First-principles data

With BEEF-vdW, we obtain for CuAu-ordered copper gallium diselenide a volume of 23.2 Å³ per atom. In experiments on CuGaSe2 (I-42d), the volume is 21.76 Å³/atom (293 K, diffraction).